Computed values

| Compound | Space group | System | Method | Remark | Result | expt. |
|---|---|---|---|---|---|---|
| Mg<sub>2</sub>Cd<sub>2</sub>Se<sub>3</sub>Te | Cm | - | LAK | - | electron effective mass m* 0.18 m_0 | - |
| Sc<sub>2</sub>InN<sub>3</sub> | C2/m | C2/m site ordering, fraction of unlike pairs = 44% | DFT (PBE) | - | formation energy -1.13 eV/atom | - |
| Al<sub>3</sub>P<sub>5</sub>N<sub>8</sub> | Pmm2 | - | DFT-LDA | doubtful: it includes the strain energy of another functional's geometry | formation energy -0.12 eV/atom | - |
| NaSbTe<sub>2</sub> | P4/mmm | - | DFT (PBEsol) | - | V/N 29.3 A^3/atom | - |
| WVO<sub>4</sub> | P2/m | +1.5% uniaxial deformation along [001] | r2SCAN meta-GGA | - | mean density of states in a window of roughly ±0.4 eV centred on E<sub>F</sub> 0.336 states/eV per atom; maximum local spin moment 1.451 μ_B | - |
| WSSe | P-3m1 | - | GW (G0W0@PBE) | - | calculated E<sub>g</sub>^dir 2.217 eV | WSSe (alloy, P63/mmc): optical gap 1.77 eV (1 layer, micro-photoluminescence peak) |
| Sn2GeSiO8 | Pmmm | - | MACE-MPA-0 (machine-learned potential) | - | Hill shear modulus 103.5 GPa; modulus of elasticity (Hill average) 264.7 GPa; Hill-averaged Poisson ratio 0.279; longitudinal sound speed in the polycrystalline material 7.527 km/s; transverse elastic wave velocity in the polycrystal 4.165 km/s; Debye temperature from elastic constants 624.7 K | - |
| Pd<sub>3</sub>P<sub>2</sub>S<sub>8</sub> | P-3m1 | biaxial ε<sub>∥</sub> = -1.5%, (0001) plane | rev-vdW-DF2 | - | electron effective mass m* 1.00 m_0 | - |
| PtNiGe<sub>2</sub> | Pmc2<sub>1</sub> | +1.2% uniaxial deformation along [010] | PET-OMat-S (machine-learned potential) | - | V/N 15.3 A^3/atom | - |
| Nb2TiVO8 | Cm | - | DFT-LDA | - | unit cell dimension a 12.27 Å; lattice parameter b 3.852 Å; cell parameter along the c axis 6.527 Å; density 4.651 g/cm³; average distance from each atom to its closest neighbor 1.878 Å; lattice angle β of the conventional cell 107.2 ° | - |
| NaFeO2 | C2/m | - | AM05 | - | maximum local spin moment 3.600 μ_B | NaFeO2 (β, Pna21): ordered moment 4.2 μB (for Fe, 290 K) |
| Ge | - | - | DFT (PBE) | - | density 5.045 g/cm³; average distance from each atom to its closest neighbor 2.495 Å; unit cell dimension a 5.761 Å; ⟨d<sub>NN</sub>⟩ (Ge site, 4-fold coordination) 2.495 Å | density 5.32 g/cm³ (α), a = 5.658 Å (cubic) |
| Mg₂AsBr | R3̄m | on the lattice of Mg2PBr | DFT (PBE) | - | calculated band gap E<sub>g</sub> 0.51 eV | - |
| Co<sub>5</sub>Cu | P-6m2 | biaxial ε<sub>∥</sub> = +3%, (0001) plane | DFT (PBE) | - | ε<sub>zz</sub> (z normal to the (0001) plane) -1.787 % | - |
| ordered HfS<sub>0.5</sub>Se<sub>1.5</sub> | P3m1 | biaxial ε<sub>∥</sub> = -0.5%, (0001) plane | optB88-vdW | - | calculated E<sub>g</sub>^dir 1.297 eV | unstrained HfS0.5Se1.5 (alloy, P-3m1): band gap 1.35 eV (300 K, optical absorption edge) |
| TmMn6Ge6 | P6/mmm | - | DFT (PBE) | - | formation energy -0.31 eV/atom | - |
| Ga<sub>2</sub>AlN<sub>2</sub>Sb | Cm | - | DFT (PBE) | - | ⟨d<sub>NN</sub>⟩ (N site, 4-fold coordination) 2.005 Å | - |
| In3N2As | I-4m2 | - | PET-OMAD-S (machine-learned potential) | - | bulk modulus B 95 GPa | - |
| LaBr<sub>2</sub> | - | two-dimensional crystal, under an in-plane biaxial strain of +2% | r2SCAN+D3(BJ) | - | work function Φ 3.96 eV | - |
| W3MoS8 | Imm2 | -1% uniaxial strain along [100] | vdW-DF-cx | doubtful | electron effective mass m* 0.53 m_0 | - |
| Pd2GeIn | C222 | at 10 GPa | DFT (PBEsol) | - | V/N 15.8 A^3/atom | - |
| CdZn<sub>2</sub>Te<sub>3</sub> | P3m1 | - | HSE06+D3(BJ) | - | calculated E<sub>g</sub>^dir 1.611 eV | - |
| PtPdCo2 | C2/m | - | EAM (force field) | - | lowest optical phonon frequency at Γ (imaginary shown as negative) 110.0 cm-1 | - |
| ordered Sn<sub>1.5</sub>Ge<sub>1.5</sub>N<sub>4</sub> | Pm | biaxial ε<sub>∥</sub> = -2.25%, (001) plane | HSE06@PBE | - | calculated band gap E<sub>g</sub> 1.91 eV | - |
| TiSiO<sub>4</sub> | F-43m | pressure: 6 GPa | DFT (PBEsol) | - | unit cell dimension a 7.785 Å; density 1.970 g/cm³; average distance from each atom to its closest neighbor 1.630 Å; minimum first-shell distance around Ti 1.768 Å; longest Ti bond length in the first coordination shell 1.768 Å; volume change -4.594 % | - |
| Ba<sub>3</sub>Y<sub>2</sub>O<sub>5</sub>F<sub>2</sub> | I4/mmm | at the lattice parameters of Ba<sub>3</sub>In<sub>2</sub>O<sub>5</sub>F<sub>2</sub> | PBE0 | - | calculated band gap E<sub>g</sub> 5.47 eV | - |
| Cd<sub>3</sub>MnTe<sub>4</sub> | Pmm2 | +4.5% biaxial (001) strain at constant perpendicular cell length | DFT-LDA | - | hole effective mass (harmonic mean over directions) 0.191 m_0; maximum local spin moment 4.442 μ_B | - |
| AlNbO<sub>4</sub> | Cmmm | - | GW (G0W0@PBE) | - | calculated E<sub>g</sub>^dir 2.910 eV | - |
| ZrSi<sub>2</sub>C<sub>2</sub>Sn | P3m1 | - | DFT (PBEsol) | - | formation energy 0.29 eV/atom | - |
| ordered InSb<sub>0.25</sub>As<sub>0.75</sub> | P-43m | biaxial ε<sub>∥</sub> = +1%, (001) plane | MACE-MPA-0 (machine-learned potential) | - | lowest optical phonon frequency at Γ (imaginary shown as negative) 48.60 cm-1 | - |
| MgS | F-43m | - | r2SCAN+rVV10 | - | V/N 22.4 A^3/atom | MgS (Fm-3m): volume 17.61 Å³/atom (diffraction) |
| Cu | Fm-3m | +1% uniaxial strain along [111] | EAM (force field) | - | V/N 11.9 A^3/atom | unstrained Cu (Fm-3m): volume 11.49 Å³/atom (180 K, diffraction) |